Within rev-vdW-DF2, a free-standing 2D crystal of trigonal BeCl$_{2}$ in P$\bar{3}$m1 (2 ML) is found to have a cleaving energy of 0.27 J/m2. trigonal Ti$_{3}$W$_{3}$Al$_{2}$C$_{4}$ in P$\bar{3}$m1 was studied in PBE, where its ΔH$_{f}$ equals -0.38 eV per atom. Within PBEsol, rhombohedral Al$_{8}$C$_{4}$S$_{3}$O in R3m (remark: doubtful) is found to have a directional harmonic mean hole mass ⟨1/m$_{h}$*⟩⁻¹ of 0.485 m_0. The (110) facet of tetragonal NbP in I4$_{1}$md (slab thickness = 8.2 Å) was studied in PBEsol, where its CBM depth below vacuum equals 3.99 eV. The (110) facet of B33 ZrNi in Cmcm (slab thickness = 9.3 Å) was studied in PBE, where its calculated energy gap equals 0.00 eV. As measured, bulk ZrNi (CrB type, Cmcm) has a band gap of 0 eV (a metal, no gap). rhombohedral Bi$_{4}$Te$_{2}$Se in R$\bar{3}$m was studied in SevenNet-0 (machine-learned potential), where its bulk modulus K equals 25 GPa. Within HSE06@PBE, monoclinic La$_{2}$Si$_{2}$O$_{7}$ in P2$_{1}$/m is found to have a calculated max. energy gap near E$_{F}$ of 7.652 eV and a calculated gap between the highest occupied and lowest unoccupied levels of 7.652 eV. Within PBEsol, the (11$\bar{2}$0) facet of trigonal Mg$_{2}$STe in P3m1 (slab thickness = 8.6 Å) is found to have a surface energy of 0.35 J/m2. A substitutional W impurity at the Sc site ($\mathrm{W_{Sc}}$) in hexagonal ScCd$_{3}$ in P6$_{3}$/mmc (site fraction 1/6) was studied in PBEsol, where its DOS near E$_{F}$ (about ±0.4 eV) equals 0.542 states/eV per atom. Within SCAN, a neutral missing Sb atom ($\mathrm{v_{Sb}}$) (site 1 of 2) in rhombohedral Al$_{7}$P$_{3}$As$_{2}$Sb$_{2}$ in R3m (56-site supercell) is found to have a calculated gap between the highest occupied and lowest unoccupied levels of 0.000 eV. Within PBE, the (111) facet of Si (12.6 Å film with H-terminated surfaces) is found to have a VBM depth below vacuum of 4.76 eV. Within PBE, the (110) surface of rock-salt HfC in Fm-3m (4.9 Å film) (remark: doubtful: it includes the strain energy of another functional's geometry) is found to have a surface energy of 3.71 J/m2. When HfC (phase not stated) is measured, the mean surface energy is 2.13 J/m² (1723 K, multiphase equilibrium). Within MACE-MPA-0+D3(BJ) (machine-learned potential), neutral antisite Hf on the Zr sublattice ($\mathrm{Hf_{Zr}}$) in monoclinic HfZrO$_{4}$ in Pc (24-atom cell, chemical potentials of the pure elements) is found to have a formation energy E$_{f}$ of -0.62 eV. monoclinic Rh$_{3}$Te$_{4}$ in C2/m was studied in PBEsol, where its V/N equals 21.4 Å3/atom. Within PBE, ilmenite-type LiTaO$_{3}$ is found to have a conduction-band effective mass of 2.70 m_0. Within r2SCAN, monoclinic AlGaN$_{2}$ in Cm is found to have a direction-averaged optical dielectric constant of 4.838 and a directionally averaged long-wavelength refractive index of 2.200. Experiment gives Al0.5Ga0.5N (alloy, P63mc) an electronic permittivity of 4.4 (film, in the basal plane, infrared ellipsometry). Within PBE, a substitutional Sb impurity at the Ti site ($\mathrm{Sb_{Ti}}$) in tetragonal KLaTi$_{2}$O$_{6}$ in P4/mmm (with 25% antimony) (remark: doubtful: the moment doesn't fit the electron count, so bands are partly filled on this k-mesh) is found to have a total magnetic moment per cell of 0.563 μ_B and a largest atomic spin magnetic moment of 0.358 μ_B. Within PBEsol, Sb substituting for Pb in Pb2ZrTiO6 in Pmm2 (1 in 8) (remark: doubtful: the moment doesn't fit the electron count, so bands are partly filled on this k-mesh) is found to have a calculated max. energy gap near E$_{F}$ of 2.178 eV and a calculated gap between the highest occupied and lowest unoccupied levels of 0.000 eV. orthorhombic PtNiGeSi in Pmn2$_{1}$ was studied in SevenNet-0 (machine-learned potential), where its bulk modulus K equals 140 GPa. A free-standing 2D crystal of orthorhombic PbSnO$_{2}$ in Pmm2 (2 ML) was studied in rVV10 (remark: doubtful), where its CBM depth below vacuum equals 3.45 eV. Within PBEsol+D3, KNaH2 in P4/mmm is found to have a polycrystalline shear modulus in the Voigt-Reuss-Hill approximation of 14.09 GPa, an isotropic Young's modulus in the Voigt–Reuss–Hill (VRH) scheme of 33.63 GPa, a mixing energy relative to NaH and KH in the Fm$\bar{3}$m structure of 54.00 meV atom⁻¹, a ν$_{VRH}$ of 0.193, a longitudinal sound speed in the polycrystalline material of 4.998 km s⁻¹ and a transverse acoustic velocity v$_{T}$ in polycrystalline form of 3.083 km s⁻¹. Within B3LYP, a substitutional Ru impurity at the Al site ($\mathrm{Ru_{Al}}$) (site 4 of 4) in monoclinic Al$_{7}$InP$_{6}$As$_{2}$ in C2 (site fraction 1/14) (remark: doubtful) is found to have a total magnetic moment per cell of 0.999 μ_B and a largest atomic spin magnetic moment of 0.629 μ_B. Within PBEsol, the (11-20) surface of Hg2SSe in P3m1 (6.4 Å film) is found to have a surface energy of 0.20 J/m2. Within r2SCAN, a substitutional Zn impurity at the Cd site ($\mathrm{Zn_{Cd}}$) (site 1 of 6) in monoclinic Cd$_{6}$S$_{5}$Se in Cm (site fraction 1/18) is found to have a substitutional energy of -0.27 eV. Within rev-vdW-DF2, a free-standing 2D crystal of tetragonal FeSe in P4/nmm (3 ML) (remark: doubtful) is found to have a work function Φ of 4.58 eV. Experimentally, FeSe (P4/nmm) has a work function of 5.05 eV (on the (001) face, by laser photoemission, on a cleaved crystal). Within PBE+D3(BJ), a free-standing 2D crystal of monoclinic ZrTiSe$_{4}$ in P2/m (3 ML) is found to have a work function Φ of 5.36 eV. Within r2SCAN, monoclinic Ge$_{2}$BiSbSe$_{5}$ in Cm (remark: doubtful: the gap is so narrow that the bands may be inverted) is found to have a directional harmonic mean hole mass ⟨1/m$_{h}$*⟩⁻¹ of 0.171 m_0. A neutral Si vacancy (next to 2 Mo, 5 Si and 3 W) in W3MoSi8 in Pmmm (24-atom cell, from the pure elements) was studied in r2SCAN (remark: doubtful: it includes the strain energy of another functional's geometry), where its formation energy E$_{f}$ equals 2.89 eV. Within PBE0@PBE, a free-standing 2D crystal of monoclinic SnGeSeTe in Pm (1L) is found to have a calculated energy gap of 1.56 eV. Within PBEsol, rhombohedral TaNbCN in R3m is found to have a DOS near E$_{F}$ (about ±0.2 eV) of 0.294 states/eV per atom and a mean magnitude of the group velocity on the Fermi surface of 7.786 10⁵ m/s. Within LDA, orthorhombic SnSi$_{2}$C$_{3}$ in Imm2 is found to have a ΔH$_{f}$ of 0.63 eV per atom. A substitutional I impurity at the S site ($\mathrm{I_{S}}$) in demicheleite-(Br) (BiSBr) (site fraction 1/8) was studied in PBEsol+D3 (remark: doubtful: it includes the strain energy of another functional's geometry), where its substitutional energy equals 0.96 eV.